{"formula": "AuSbTe₂", "sg": "R3m", "case": "(11-20) slab, slab thickness = 4.1 Å", "xc": "MACE-MPA-0 (machine-learned potential)", "surface formation energy [J/m^2]": 0.3}
{"formula": "NbScSi₂Te₈", "sg": "Cm", "xc": "PBEsol", "V/N [Å³/atom]": 27}
{"formula": "TiO2-II", "sg": "Pbcn", "case": "(001) surface, 7.3 Å film", "xc": "PBEsol", "calculated smallest direct gap [eV]": 2.152, "expt.": "bulk TiO2 (anatase, I41/amd): smallest direct gap 3.98 eV (experiment quoted from earlier work)"}
{"formula": "K2MoO4", "sg": "C2/m", "xc": "PBEsol", "V/N [Å³/atom]": 18, "expt.": "volume 18.21 Å³/atom (diffraction)"}
{"formula": "In2AlGaO6", "sg": "R3", "xc": "PBE", "remark": "doubtful: the cell and its end members may not have kept one structure", "ΔH_mix relative to InAlO₃ (R32) and InGaO₃ (R32) [meV per atom]": -1.185}
{"formula": "Bi3SbSe3Te3", "sg": "Pm", "case": "sheet, 2 layers", "xc": "PBEsol+D3(BJ)", "ionization potential [eV]": 5.2}
{"formula": "gallium tantalate (GaTaO₄)", "sg": "I4₁/amd", "case": "(110) slab, slab thickness = 4.5 Å", "xc": "optB88-vdW", "ionization potential [eV]": 8.2}
{"formula": "As₃Ga₂In", "sg": "R3", "case": "titanium substituting for indium (site 2 of 2), sublattice concentration 1/4", "xc": "PBEsol", "unit-cell parameter a [angstrom]": 7.067, "unit cell dimension c [angstrom]": 20.17, "mean dopant–neighbour distance over the 4 closest atoms [angstrom]": 2.476, "per-atom volume change ΔV/V0 [%]": -0.898}
{"formula": "Pb7S6Se", "sg": "C2/m", "case": "(110) surface, 8.3 Å film", "xc": "PBE", "ionization potential [eV]": 4.7}
{"formula": "face-centered cubic metallic rhodium", "case": "(111) slab, slab thickness = 6.6 Å", "xc": "PBEsol", "remark": "doubtful: it includes the strain energy of another functional's geometry", "surface formation energy [J/m^2]": 2.4}
{"formula": "zinc-blende tin carbide", "xc": "optB88-vdW", "ν_VRH": 0.189, "aggregate compressional wave velocity VP [km/s]": 6.019, "transverse acoustic velocity vT in polycrystalline form [km/s]": 3.727, "ΘD (elastic) [K]": 478.9}
{"formula": "AlGa₂O₆Sc", "sg": "R3", "case": "zirconium substituting for scandium, sublattice concentration 1/4", "xc": "WC", "remark": "doubtful", "total magnetic moment per cell [Bohr magnetons]": 0.312, "maximum site-projected spin moment [Bohr magnetons]": 0.067}